La2Au2SnAs [P-6m2] by GGA-PBEsol → N(E) within ~0.2 eV of E_F 0.749 states/eV per atom
AlSb (aluminum antimonide), +1% uniaxial strain along [111], other dimensions held by GGA-PBEsol (remark: doubtful: the k-points may have missed a band edge, or a crossing of bands) → computed band-gap energy 1.1 eV [observed: unstrained AlSb (F-43m): band gap 1.6 eV]
Hf₂O₈SiW [P2] by MS2 → computed band-gap energy 0.0 eV
TiCo [Pm-3m] by GGA-PBE (remark: not the ground state; doubtful) → magnetization M 0.4 Bohr magnetons per atom
Mg₂ZnO₃ (magnesium zinc oxide) [P6₃mc] by r²SCAN → formation energy per atom -2.5 eV atom⁻¹
FePb₂TaO₆ (iron lead tantalum oxide) [Fm3̄m] by LDA (VWN)+U (remark: doubtful) → magnetization M 0.5 Bohr magnetons per atom
GeO₈Si₃ [C2], -2.4% uniaxial strain along [010] by GGA-PBEsol → distance from oxygen to the furthest atom in its first coordination sphere 1.743 Å, mean transverse strain ε_trans 0.042 %
Ge₃Si₁₁ [R3m] by Tersoff (force field) → VRH shear modulus G 53.19 GPa, E_Hill 133.9 GPa, stiffness matrix element C11 174.1 GPa, stiffness matrix element C12 57.75 GPa, stiffness matrix element C13 46.74 GPa, stiffness matrix element C33 183.0 GPa
ZnSnO₂ (zinc tin oxide) [P4mm] by LDA+U → harmonic average of the effective mass of holes over crystal directions 1.232 m_e
Ge₂PbSi [P3m1], +1.6% biaxial strain in the (0001) plane by r²SCAN → N(E) within ~0.4 eV of E_F 0.135 states/eV per atom
SSe₂Sn₂Te, freestanding sheet, -0.75% biaxial strain in its plane by GGA-PBE (remark: doubtful) → vacuum work function 5.0 eV
MoSTe [Cm], +4.5% uniaxial strain along [001] by PBE0@PBE → computed smallest valence-to-conduction band gap at the same k-point 1.952 eV
zinc-blende GaAs [F-43m] by GGA-PBE → empirical Vickers hardness estimate 5.989 GPa, longitudinal wave velocity of the polycrystalline aggregate 4.795 km/s, aggregate shear-wave velocity V_S 2.815 km/s, Debye characteristic temperature from elastic data 322.1 K [observed: Knoop hardness 731 kgf/mm² (298 K), longitudinal speed of sound 5.24 km/s, transverse speed of sound 3.35 km/s (single crystal, 300 K, piezoelectrically active shear mode), Debye temperature 350 K]
Cs2NaBiF6 [P4/mmm] by PET-MAD-S 1.6 (machine-learned potential) → stiffness matrix element C44 15.86 GPa
PtIr₂NiSi₄ (platinum iridium nickel silicide) [Pm] by PET-OMat-S (machine-learned potential) → lowest Γ-point phonon frequency excluding acoustic modes (imaginary reported as negative) 74.76 1/cm
NbSSe [P6̄m2], -0.75% biaxial strain in the (0001) plane by PBE+D3(BJ) → out-of-plane strain ε_⊥ for the (0001) orientation 0.313 %
Cu₂F₃ (copper fluoride) [R3̄c] by GGA-PBEsol → magnetization M 0.2 Bohr magnetons per atom
Mo₂SSe₂Te₅W₂ [Cm], +1.2% biaxial strain in the (100) plane by rVV10 → harmonic average of the effective mass of holes over crystal directions 1.197 m_e, strain energy 3.441 meV/atom, ⟨σ_∥⟩ (tension positive) 1.855 GPa
NSiTi [Pmn2₁] by GGA-PBEsol (remark: doubtful) → N(E) within ~0.2 eV of E_F 0.696 states/eV per atom
Cu₃In₂GaSe₆ (copper indium gallium selenide) [P4̄m2], -1% biaxial strain in the (001) plane by SevenNet-0 (machine-learned potential) → volume 24 Å3/atom
BaCoC2O6 [C2/m] by r²SCAN → max. atomic spin moment m_s 2.720 μ_B
PtS₂ (platinum sulfide) [P3̄m1], +2% uniaxial strain along [1-100] by optB88-vdW → computed smallest valence-to-conduction band gap at the same k-point 0.685 eV
ZrW₂N₃ (zirconium tungsten nitride) [I4/mmm] by GGA-PBEsol → volume 11 Å3/atom
IrSbSe [Pca2₁] by HSEsol → computed smallest valence-to-conduction band gap at the same k-point 1.910 eV